Calculated properties

| formula | symmetry | system | method | remark | result | lab value |
|---|---|---|---|---|---|---|
| KSb5S8 | Pc | - | MS2 | - | lattice constant a 8.321 angstrom; b 19.522 angstrom; c 12.157 angstrom; lattice parameter β 131.80 deg | - |
| MgO | Fm-3m | - | r2SCAN+rVV10 | - | volume per atom 9.2 A^3/atom | volume = 9.34 Å³/atom (diffraction) |
| phenakite-type Li2MoO4 | - | - | revPBE | - | longitudinal sound velocity 4.68 km s⁻¹; transverse sound speed cT 2.53 km s⁻¹; T_Debye 341 K | - |
| Zn2P2S6 | C2/m | - | DFT-PBE | - | lattice constant a 6.012 angstrom; b 10.415 angstrom; c 7.762 angstrom; lattice parameter β 105.15 deg | a = 5.97 Å (on the paper's own axes) |
| stibnite Sb2S3 | Pnma | on the r2SCAN+rVV10 structure | r2SCAN+rVV10 with independent particles and G0W0's gap | at long wavelengths | n 3.34; double refraction 0.542 | refractive index = 4.49 (stibnite, single crystal, at 589 nm, smaller of two measured principal indices), size of the birefringence = 0.22 (stibnite, single crystal, at 656 nm, difference of two measured principal indices) |
| Tl2Te | C2/c | - | HSE06+D3 | - | formation enthalpy -0.30 eV per atom | formation enthalpy = -19.2 kcal/mol (298 K) |
| RhSi | P21/c | - | revPBE+D3 | - | volume per atom 12.6 A^3/atom | volume = 13.04 Å³/atom (diffraction) |
| SbSeI | Pnma | - | rVV10 | - | formation enthalpy -0.31 eV per atom | formation enthalpy = -77.31 kJ/mol, or -0.2671 eV/atom (powder, 298 K, electromotive force) |